At the HSE12s+SOC level, Cs2Al2P2S [C2/m] (-1% biaxial strain in the (001) plane) (remark: without LO-TO splitting) shows a top optical phonon of 453 cm-1. According to HSE03, W₂HfN [Cmmm, no. 65] (remark: without LO-TO splitting) has a top optical phonon of 604 cm-1. According to HSE06 hybrid DFT, AlZn₃Mg₂ [R-3m, no. 166] (remark: without LO-TO splitting) has a top optical phonon of 332 cm-1. According to DFT (PBEsol), lead hafnate [Ima2, no. 46] (remark: without LO-TO splitting) has a top optical phonon of 758 cm-1. At the DFT (PBEsol) level, CaSrO₄ [C2, no. 5] ((001) in-plane biaxial strain of -3%) (remark: without LO-TO splitting) shows a top optical phonon of 911 cm-1. According to r2SCAN meta-GGA, B₂AsN [P-4m2, no. 115] ((001) in-plane biaxial strain of +1.5%) (remark: without LO-TO splitting) has a top optical phonon of 850 cm-1. When SiC (3-layer polytype, F-43m) at ambient pressure is measured, the highest zone-centre phonon is 795 cm⁻¹ (Raman). According to PET-OMAD-S (machine-learned potential), 4H-silicon carbide (pressure: 5 GPa) (remark: without LO-TO splitting) has a top optical phonon of 922 cm-1. According to DFT (PBEsol), Bi₂HgInAs₂ [Pm, no. 6] (remark: without LO-TO splitting) has a top optical phonon of 151 cm-1. According to PET-OMat-S (machine-learned potential), Rh₄Mn [I4/m, no. 87] (remark: not the ground state; without LO-TO splitting) has a top optical phonon of 211 cm-1. According to MACE-MPA-0 (machine-learned potential), GaNaGeO₄ [I-4, no. 82] (remark: without LO-TO splitting) has a top optical phonon of 784 cm-1. According to r2SCAN meta-GGA, HfHgCl₆ [R-3, no. 148] (ε = +4.5% along [0001], all other strain components zero) (remark: without LO-TO splitting) has a top optical phonon of 332 cm-1. According to DFT (PBEsol), Mg2Hg2Se3Te [P3m1] (remark: without LO-TO splitting) has a top optical phonon of 302 cm-1. At the MACE-MPA-0 (machine-learned potential) level, AlMg₂NaS₄ [I-42m, no. 121] (remark: without LO-TO splitting) shows a top optical phonon of 420 cm-1. At the DFT (PBEsol) level, ZnTi₃C₂ [P6₃/mmc, no. 194] (remark: without LO-TO splitting) shows a top optical phonon of 665 cm-1. At the r2SCAN meta-GGA level, Pt₂Ir₂Ba₄C₃N [Fmmm, no. 69] (remark: without LO-TO splitting) shows a top optical phonon of 855 cm-1. According to PET-OMAD-S (machine-learned potential), Cd₄SSe₂Te [R3m, no. 160] (remark: without LO-TO splitting) has a top optical phonon of 208 cm-1.